DFT results

We ran r²SCAN0 on alpha-GeTe and found that its isotropic shear modulus is 23.7 GPa, its isotropic Young's modulus is 56.9 GPa, its isotropic Poisson's ratio is 0.200, its elastic constant C11 is 93.6 GPa, its elastic constant C12 is 21.8 GPa and its elastic constant C13 is 19.4 GPa. When it is measured, the shear modulus is 23.4 GPa (ultrasonic pulse-echo time of flight), the Young's modulus is 50.9 GPa (resonant ultrasound spectroscopy at room temperature) and the Poisson's ratio is 0.25 (rhombohedral, ceramic, 300 K, derived from ultrasonic sound velocities).